When ScTi₅ (P6̄2m) (lattice parameters set to ScZr₅ values) is calculated with WC, the density of states within about 0.2 eV of the Fermi level is 1.761 states/eV per atom. When LaNiSi (Fdd2) is calculated with PBEsol+DMFT, the largest lasting moment of a d shell in the paramagnet is 0.067 μB, the largest instantaneous moment of a d shell is 1.009 μB and the mass enhancement of the quasiparticles is 1.149. When ordered TaTe₀.₂₅Se₁.₇₅ (P3m1) is calculated with rVV10, the bulk modulus is 40 GPa. When alpha-V₂O₅ (Pmmn) is calculated with HSE06, the calculated smallest direct gap is 3.743 eV. Experimentally, it has a smallest direct gap of 2.3 eV (powder, diffuse reflectance). We ran MGGAC on GaPS3Se (P1) and found that its calculated band gap is 2.94 eV. We ran GW (G0W0 from r2SCAN) on ZnHfN₂ (P3m1) (uniaxial [0001] strain of +4.5%) and found that its calculated smallest direct gap is 3.092 eV. We ran PBEsol on KAg₂YCl₆ (R3̄) and found that its static dielectric constant is 7.7. When Cu₂HgSiS₄ (I4̄2m) is calculated with PET-MAD-S 1.6 (machine-learned potential), the elastic constant C44 is 37.42 GPa, the Poisson's ratio (Hill average) is 0.332, the longitudinal speed of sound in a polycrystal is 4.628 km/s, the transverse speed of sound in a polycrystal is 2.320 km/s and the elastic Debye temperature is 289.3 K. When Nb₂VIr (Ama2) is calculated with PBEsol, the density of states within about 0.4 eV of the Fermi level is 0.844 states/eV per atom, the shear modulus (Hill average) is 110.2 GPa, the Young's modulus (Hill average) is 287.0 GPa, the highest zone-centre vibration of the computed cell is 316.3 cm⁻¹, the energy of mixing from Nb3Ir and V3Ir in the Pm-3n structure is 46.25 meV/atom and the Poisson's ratio (Hill average) is 0.302. When MgTiAu2 (P63/mmc) is calculated with r²SCAN (remark: doubtful), the resistivity from phonons at 300 K (in the basal plane) is 128.6 μΩ cm, the resistivity from phonons at 300 K (along c) is 110.1 μΩ cm, the electron-phonon coupling constant λ is 0.350 and the electrons' mean free path at 300 K is 7.334 nm. We ran HSE06 on Co₂GaGe (Fm3̄m) (under biaxial strain of +4.5% in the (001) plane) and found that its lowest optical phonon at the zone centre (negative if imaginary) is 157.0 cm⁻¹. When AlVO₄ (F4̄3m) is calculated with PBEsol, the static dielectric constant is 4.4. We ran r²SCAN on CsO (Cmce) and found that its formation energy is -1.14 eV/atom. Measurements on Cs2O2 (Immm) find a formation enthalpy of -120.5 kcal/mol, or -1.306 eV/atom. When Na2InGaH4 (Amm2) (+0.8% uniaxial strain along [001]) is calculated with r²SCAN (remark: doubtful), the mean electronic relative permittivity is 6.242 and the long-wavelength refractive index (mean over directions) is 2.498. When ordered SnS₀.₅Se₁.₅ (Pmn2₁) is calculated with rVV10, the volume is 26.3 Å³/atom. We ran r²SCAN on Mg2OS (Pmmn) (at 4 GPa) and found that its lowest optical phonon at the zone centre (negative if imaginary) is 129.0 cm⁻¹, its mean lattice thermal conductivity at 300 K is 11.94 W/(m K) and its mean lattice thermal conductivity at 300 K with a single isotope of each element is 12.44 W/(m K). We ran r²SCAN on HfNbAsP (P63mc) (on the lattice of HfZrAsP) and found that its density of states within about 0.2 eV of the Fermi level is 0.458 states/eV per atom. We ran r2SCAN+rVV10 on L12 NiPt₃ (Pm3̄m) and found that its volume is 14.1 Å³/atom. When rocksalt YN (Fm3̄m) (under biaxial strain of +0.5% in the (001) plane) is calculated with HISS, the calculated smallest direct gap is 2.108 eV, the energy relative to the unstrained cell is 0.876 meV/atom and the mean in-plane stress, positive in tension is 1.903 GPa. As measured, unstrained YN (Fm-3m) has a smallest direct gap of 1.45 eV (powder, optical absorption edge). When Sr2Cd4AlInSi2 (C2) is calculated with r2SCAN+D4, the volume is 23.6 Å³/atom. When YSc2GaN (P4/mmm) is calculated with WC, the density of states within about 0.2 eV of the Fermi level is 0.442 states/eV per atom. When TiNiP (P63/mmc) is calculated with HSE06, the elastic constant C33 is 245.6 GPa, the elastic constant C44 is 94.17 GPa, the Poisson's ratio (Hill average) is 0.292, the longitudinal speed of sound in a polycrystal is 7.279 km/s, the transverse speed of sound in a polycrystal is 3.945 km/s and the elastic Debye temperature is 558.4 K. We ran LAK on Na₂Mg₂Si₂O₇ (P3̄1m) and found that its mean electron effective mass is 0.44 m_e. When NbNiCuAl (P63mc) (on the lattice of ZrNiCuAl) is calculated with LDA, the density of states within about 0.2 eV of the Fermi level is 0.577 states/eV per atom.